First-principles data

Cl4O4PbU2 (C2/m, #12); r2SCAN+rVV10; shear modulus of elasticity 20 GPa; elastic modulus (E) 51 GPa
AlCCr2 MAX phase; DFT-r2SCAN; shear modulus of elasticity 134 GPa; elastic modulus (E) 317 GPa [lab value: shear modulus = 116 GPa (sample of density 5.1 g/cm3), Young's modulus = 245 GPa (polycrystal, ultrasonic speeds of sound)]
NiMn(BO3)2 (R-3); r2SCAN+U; shear modulus of elasticity 110 GPa; elastic modulus (E) 274 GPa
CrGa4 (Im-3m, #229); DFT-r2SCAN; shear modulus of elasticity 74 GPa; elastic modulus (E) 178 GPa
Ba3Nb2O9Sr (P-3m1, #164); DFT-r2SCAN; shear modulus of elasticity 56 GPa; elastic modulus (E) 141 GPa
Cl9Nb2S4Tl5 (Immm, #71); r2SCAN+rVV10; shear modulus of elasticity 10 GPa; elastic modulus (E) 28 GPa
xenotime-type AsO4Sc; DFT-r2SCAN; shear modulus of elasticity 77 GPa; elastic modulus (E) 199 GPa
AuLiO2 (I4122, #98); DFT-r2SCAN; shear modulus of elasticity 27 GPa; elastic modulus (E) 75 GPa
CoGeAsO6 (P42nm), no spin; DFT-PBE; shear modulus of elasticity 120 GPa; elastic modulus (E) 302 GPa
BaC2Pd (P4/nmm, #129); DFT-r2SCAN; shear modulus of elasticity 21 GPa; elastic modulus (E) 55 GPa
Mg4NiO5 (R-3m, #166); r2SCAN+U; shear modulus of elasticity 129 GPa; elastic modulus (E) 312 GPa
CaF5Li3 (Immm, #71); DFT-r2SCAN; shear modulus of elasticity 32 GPa; elastic modulus (E) 85 GPa
Ru4SiTaTi2 (P4/mmm, #123); DFT-r2SCAN; shear modulus of elasticity 125 GPa; elastic modulus (E) 321 GPa
Be2N2Sr (I4/mcm, #140); DFT-PBE; shear modulus of elasticity 68 GPa; elastic modulus (E) 167 GPa
RbCuSb2Se2S2 (Cmcm); r2SCAN+rVV10; shear modulus of elasticity 20.6 GPa; elastic modulus (E) 53.9 GPa
LiCaAlF6 (P-31c); DFT-r2SCAN; shear modulus of elasticity 39 GPa; elastic modulus (E) 100 GPa [lab value: Young's modulus = 96 GPa (trigonal, 300 K)]
AuLu (Pnma, #62); DFT-r2SCAN; shear modulus of elasticity 28 GPa; elastic modulus (E) 78 GPa
ScU2 (P6/mmm, #191); DFT-r2SCAN; shear modulus of elasticity 50.9 GPa; elastic modulus (E) 121 GPa
LiNiSiZn (F-43m, #216); DFT-r2SCAN; shear modulus of elasticity 57 GPa; elastic modulus (E) 147 GPa
Y2TiB4N (P63/mmc); DFT-r2SCAN; shear modulus of elasticity 178 GPa; elastic modulus (E) 408 GPa
AuIn (Cmcm, #63); DFT-r2SCAN; shear modulus of elasticity 18 GPa; elastic modulus (E) 50 GPa
NiIn2Sn (P4/nmm), no spin; DFT-r2SCAN; shear modulus of elasticity 28 GPa; elastic modulus (E) 73 GPa
Nb (Im-3m, #229); DFT-r2SCAN; shear modulus of elasticity 24 GPa; elastic modulus (E) 69 GPa [lab value: shear modulus = 37.5 GPa (bcc), Young's modulus = 104.9 GPa (bcc)]
EuRu2P2 (I4/mmm); DFT-r2SCAN; shear modulus of elasticity 60.6 GPa; elastic modulus (E) 149 GPa